Computed values

Experiment gives Mg2Si (Fm-3m) a volume of 21.22 Å³/atom (diffraction). When beta-Mg2Si is calculated with HSE06 hybrid DFT, the average volume per atom is 21.1 Å3/atom.

We ran OFR2 on trigonal MgIr2Sn2 (P-3m1, no. 164) and found that its average volume per atom is 18.6 Å3/atom.

We ran GGA-PBEsol on monoclinic V5Co (P2/m, no. 10) and found that its average volume per atom is 12.3 Å3/atom.

When cubic Fe2Co (Fd-3m, no. 227) is calculated with HSE06 hybrid DFT (remark: doubtful), the average volume per atom is 12.8 Å3/atom.

When Na4Au2PSb (Amm2) is calculated with TPSS, the average volume per atom is 24.1 Å3/atom.

As measured, SnNb2O6 (C2/c) has a volume of 12.87 Å³/atom (diffraction). When monoclinic SnNb2O6 (C2/c, no. 15) is calculated with DFT-LDA, the average volume per atom is 12.5 Å3/atom.

When tetragonal ordered Fe3Sn0.5Ge0.5 (P4/mmm, no. 123) is calculated with PET-OMat-S (machine-learned potential), the average volume per atom is 12.8 Å3/atom.

We ran HSE06 hybrid DFT on tetragonal CdNbPt2 (P4/mmm, no. 123) and found that its average volume per atom is 16.5 Å3/atom.